Calculated properties

Crystal  Space group  System  experimental value  Functional  Remark  Result
SnC  P6$_{3}$mc  starting from P63mc structure 2  -  r2SCAN meta-GGA  -  formation energy 0.7 eV per atom
HfTi$_{3}$NbN$_{5}$  R3m  +1% (0001) biaxial strain  -  GGA-PBE  -  density of states within about 0.2 eV of the Fermi level 0.430 states/eV per atom; energy relative to the unstrained cell 2.888 meV/atom; mean in-plane stress, positive in tension 4.554 GPa
mullite-type Bi$_{2}$Al$_{4}$O$_{9}$  -  +2% (001) biaxial strain  -  GGA-PBEsol  -  electron effective mass 0.57 electron masses
CdZn$_{2}$In$_{2}$O$_{6}$  R3m  +1.6% (11$\bar{2}$0) biaxial strain  -  SevenNet-l3i5 (machine-learned potential)  -  volume 14 Å³ per atom
ordered GaP$_{0.4}$As$_{0.6}$  I$\bar{4}$m2  +0.5% axial strain in the [100] direction  -  GFN1-xTB (tight binding)  -  energy relative to the unstrained cell 0.154 meV/atom; uniaxial stress, positive in tension 0.433 GPa
Ca$_{2}$PbHf$_{3}$O$_{9}$  P4/mmm  4 GPa  -  DFT-LDA  -  calculated smallest direct gap 2.909 eV
Ta$_{5}$N$_{6}$  P6$_{3}$/mcm  +0.5% axial strain in the [11$\bar{2}$0] direction  -  PET-OMAD-S (machine-learned potential)  -  energy relative to the unstrained cell 0.333 meV/atom; uniaxial stress, positive in tension 1.978 GPa
tetragonal SrC2  I4/mmm  -  volume 19.09 Å³/atom (diffraction)  GGA-PBEsol  -  volume 19 Å³ per atom
TaAsO  P2$_{1}$/c  -  -  DFT-LDA  -  density of states within about 0.4 eV of the Fermi level 0.415 states/eV per atom
K$_{2}$Mn$_{2}$Sb$_{2}$O$_{7}$  P$\bar{3}$m1  -  -  PBE+U  -  formation energy -1.8 eV per atom
InB$_{3}$N$_{4}$  P$\bar{6}$m2  -  -  r2SCAN+rVV10  -  density of states within about 0.2 eV of the Fermi level 0.079 states/eV per atom
PbZnSnS4  R3m  on the lattice of PbZnGeS4  -  DFT-LDA  -  density of states within about 0.2 eV of the Fermi level 0.274 states/eV per atom
WS$_{2}$  P6$_{3}$/mmc  +4.5% axial strain in the [1$\bar{1}$00] direction  unstrained WS2 (P63/mmc): smallest direct gap 1.97 eV (spectroscopic ellipsometry)  GFN1-xTB (tight binding)  -  calculated smallest direct gap 1.825 eV
ordered GaP$_{0.2}$As$_{0.8}$  R3m  +1% (0001) biaxial strain  -  GFN1-xTB (tight binding)  -  energy relative to the unstrained cell 1.735 meV/atom; mean in-plane stress, positive in tension 1.171 GPa
CdSnO$_{2}$  P4mm  -  -  vdW-DF2  -  calculated smallest direct gap 1.691 eV
AgBiTa$_{4}$O$_{12}$  P$\bar{1}$  in the unit cell of AgBiV$_{4}$O$_{12}$  -  GGA-PBE  -  mean distance to the nearest neighbour 1.892 Å; mean distance from the Ta site to its 5 nearest neighbours 1.949 Å
NbFeSb  F-43m  -  Debye temperature 375 K (polycrystal, calorimetric, C/T vs T² fit below 11 K)  PET-OMat-S (machine-learned potential)  -  longitudinal speed of sound in a polycrystal 5.565 km/s; transverse speed of sound in a polycrystal 3.227 km/s; elastic Debye temperature 409.5 K
CdBiS2Br  C2/m  -  -  r2SCAN meta-GGA  -  calculated band gap 2.1 eV
ordered GaP$_{0.4}$As$_{0.2}$Sb$_{0.4}$  Cm  -  -  rev-vdW-DF2  doubtful: the gap is so narrow that the bands may be inverted  electron effective mass 0.03 electron masses
CuAu-ordered Ga$_{0.5}$Al$_{0.5}$N  -  -  -  r2SCAN meta-GGA  -  density 4.754 g/cm³; mean distance to the nearest neighbour 1.906 Å; lattice constant a 3.138 Å; lattice constant c 4.423 Å; mean distance from the N site to its 4 nearest neighbours 1.920 Å
NaO  P4$_{2}$/mmc  -  -  GGA-PBE  -  lowest optical phonon at the zone centre (negative if imaginary) -778.4 cm⁻¹
V2H  C2/m  +3% biaxial strain in the (001) plane  -  GGA-PBEsol  -  density of states within about 0.2 eV of the Fermi level 0.702 states/eV per atom; mean Fermi velocity 3.435 10⁵ m/s
SnS$_{2}$  -  2D slab  -  GGA-PBEsol  -  ionization energy 6.7 eV
InGaAlP$_{3}$  P3m1  +3% (0001) biaxial strain  -  GGA-PBEsol  doubtful  static dielectric constant 13